Simulation summary

Q: What does revPBE give for Zr₂NiAuIn intermetallic (Cmmm, no. 65) (applied [001]–[010] shear of +1.2%)?
A: The density of states within about 0.2 eV of the Fermi level is 0.626 states/eV per atom, the energy relative to the unstrained cell is 0.546 meV/atom and the shear stress is 0.758 GPa.

Task: estimate the LDA result for the tantalum vanadium carbide TaV₃C₄ (Pm3̄m, no. 221).
Answer: density of states within about 0.2 eV of the Fermi level 0.538 states/eV per atom

Q: What does LDA give for a two-dimensional crystal of VTeSe?
A: The density of states within about 0.2 eV of the Fermi level is 0.685 states/eV per atom, the spin polarisation near the Fermi level is -0.96 % and the largest spin moment on one atom is 0.649 μB.

Q: What does r²SCAN give for the molybdenum vanadium sulfide MoVS₄ (P6̄m2, no. 187) ((0001) in-plane biaxial strain of +1.5%)?
A: The density of states within about 0.2 eV of the Fermi level is 0.102 states/eV per atom, the spin polarisation near the Fermi level is -22.80 % and the largest spin moment on one atom is 1.016 μB.

Task: estimate the LDA result for the lanthanum chromium germanide LaCrGe₃ (P6₃/mmc, no. 194) ((112̄0) in-plane biaxial strain of +3%).
Answer: density of states within about 0.2 eV of the Fermi level 0.455 states/eV per atom, spin polarisation near the Fermi level -39.19 % and largest spin moment on one atom 1.477 μB
Experimentally, unstrained LaCrGe3 (hexagonal perovskite, P63/mmc) has an ordered moment of 1.4 μB (for Cr, 5 K, neutron powder diffraction).

Task: estimate the PBE result for B2 AlCo (Pm-3m).
Answer: density of states within about 0.2 eV of the Fermi level 0.425 states/eV per atom, shear modulus (Hill average) 109.7 GPa, Young's modulus (Hill average) 273.5 GPa, elastic constant C11 280.0 GPa, elastic constant C12 129.8 GPa and elastic constant C44 141.3 GPa
When AlCo (Pm-3m) is measured, the Young's modulus is 294 GPa (B2).

Q: What does PW91 give for Fe₃Ni₂ intermetallic (C2/m, no. 12) (ε_[001] = -2.25%, uniaxial)?
A: The density of states within about 0.2 eV of the Fermi level is 1.140 states/eV per atom, the spin polarisation near the Fermi level is -33.23 % and the largest spin moment on one atom is 2.434 μB.
As measured, unstrained Fe0.6Ni0.4 (alloy, Fm-3m) has an ordered moment of 2.44 μB (polycrystal, for Fe, 298 K, disordered, neutron scattering).

Q: What does BLYP give for TiPt2NiSi4 (Pm)?
A: The density of states within about 0.2 eV of the Fermi level is 0.553 states/eV per atom.

Q: What does PBE give for AgCu₂Al intermetallic (R3̄m, no. 166) (under an applied pressure of 8 GPa)?
A: The density of states within about 0.2 eV of the Fermi level is 0.268 states/eV per atom.

Task: estimate the PBEsol result for the cobalt nickel germanide Co₂NiGe₆ (P3̄m1, no. 164) (under an applied pressure of 9 GPa).
Answer: density of states within about 0.2 eV of the Fermi level 0.259 states/eV per atom

Q: What does PBEsol give for the erbium cobalt manganese silicide ErCoMnSi₂ (I4̄m2, no. 119) (remark: not the ground state)?
A: The density of states within about 0.2 eV of the Fermi level is 2.382 states/eV per atom, the spin polarisation near the Fermi level is -82.97 % and the largest spin moment on one atom is 2.549 μB.

Task: estimate the PBEsol result for Ni3Ag3GaBi (Pmm2) (at 5 GPa).
Answer: density of states within about 0.2 eV of the Fermi level 0.549 states/eV per atom

Task: estimate the LAK result for CoCu (P-6m2).
Answer: density of states within about 0.2 eV of the Fermi level 0.435 states/eV per atom, mean Fermi velocity 5.740 10⁵ m/s, spin polarisation near the Fermi level -39.28 % and largest spin moment on one atom 1.954 μB

Task: estimate the PBEsol result for Pt3In5Al (P3m1) (-0.5% uniaxial strain along [0001]).
Answer: density of states within about 0.2 eV of the Fermi level 0.380 states/eV per atom and uniaxial stress, positive in tension -0.516 GPa

Task: estimate the SCAN result for Si5C4Ge (I-4m2) (+1.5% uniaxial strain along [001], other dimensions held).
Answer: density of states within about 0.2 eV of the Fermi level 0.143 states/eV per atom

Task: estimate the PBEsol result for the titanium niobium carbide Ti₃Nb₃C₄ (P3̄m1, no. 164) (under an applied pressure of 5 GPa).
Answer: density of states within about 0.2 eV of the Fermi level 0.412 states/eV per atom

Task: estimate the LDA result for the lanthanum antimonide La₂Sb (I4/mmm, no. 139).
Answer: density of states within about 0.2 eV of the Fermi level 1.360 states/eV per atom

Task: estimate the PW91 result for MgAgZn₂ intermetallic (Fm3̄m, no. 225).
Answer: density of states within about 0.2 eV of the Fermi level 0.243 states/eV per atom and mean Fermi velocity 12.73 10⁵ m/s

Q: What does LAK give for the yttrium niobium copper silicide YNbCu₂Si₄ (P4mm, no. 99)?
A: The density of states within about 0.2 eV of the Fermi level is 0.293 states/eV per atom.

Q: What does LDA give for LaPt₂GeGa (Pmm2, no. 25)?
A: The density of states within about 0.2 eV of the Fermi level is 0.548 states/eV per atom.

Task: estimate the PBE result for NiGaZn₂ intermetallic (P4/mmm, no. 123) ((001) in-plane biaxial strain of +1.5%, no out-of-plane cell relaxation).
Answer: density of states within about 0.2 eV of the Fermi level 0.409 states/eV per atom and mean in-plane stress, positive in tension 2.384 GPa

Task: estimate the PBE+D3(BJ) result for AuBiAsF (P3m1, no. 156) (remark: doubtful: the cell's symmetry or starting geometry may have kept it from a lower structure).
Answer: density of states within about 0.2 eV of the Fermi level 0.536 states/eV per atom and mean Fermi velocity 5.256 10⁵ m/s

Task: estimate the TPSS result for NbMo intermetallic (Cmmm, no. 65) ((100) in-plane biaxial strain of +1.5%).
Answer: density of states within about 0.2 eV of the Fermi level 0.680 states/eV per atom and mean Fermi velocity 7.095 10⁵ m/s

Q: What does LDA give for Zr₂S₂SeTe (P3m1, no. 156)?
A: The density of states within about 0.2 eV of the Fermi level is 0.240 states/eV per atom.

Q: What does LAK give for HfZrNO (R3m, no. 160)?
A: The density of states within about 0.2 eV of the Fermi level is 0.349 states/eV per atom and the mean Fermi velocity is 7.179 10⁵ m/s.

Q: What does MS2 give for the hafnium tantalum niobium carbide HfTa₂NbC₄ (P2/m, no. 10) (applied [010]–[001] shear of +4.5%) (remark: doubtful: a label or description may not fit the structure that was computed)?
A: The density of states within about 0.2 eV of the Fermi level is 0.308 states/eV per atom.

Q: What does LDA give for bcc Nb?
A: The density of states within about 0.2 eV of the Fermi level is 1.534 states/eV per atom and the mean Fermi velocity is 5.536 10⁵ m/s.

Q: What does PBEsol give for LiPtAgGa intermetallic (F4̄3m, no. 216)?
A: The density of states within about 0.2 eV of the Fermi level is 0.322 states/eV per atom and the mean Fermi velocity is 10.04 10⁵ m/s.

Task: estimate the LDA result for A15 V₃Ge.
Answer: density of states within about 0.2 eV of the Fermi level 1.488 states/eV per atom

Q: What does r²SCAN give for NbIr (Pmma)?
A: The density of states within about 0.2 eV of the Fermi level is 0.902 states/eV per atom and the mean Fermi velocity is 4.380 10⁵ m/s.

Q: What does r²SCAN give for the thorium platinum silicide ThPt₂Si₂ (P4/nmm, no. 129) ((001) in-plane biaxial strain of -3%)?
A: The density of states within about 0.2 eV of the Fermi level is 0.340 states/eV per atom, the energy relative to the unstrained cell is 23.33 meV/atom and the mean in-plane stress, positive in tension is -6.069 GPa.

Task: estimate the AM05 result for the titanium silicide TiSi (Cmmm, no. 65).
Answer: density of states within about 0.2 eV of the Fermi level 0.533 states/eV per atom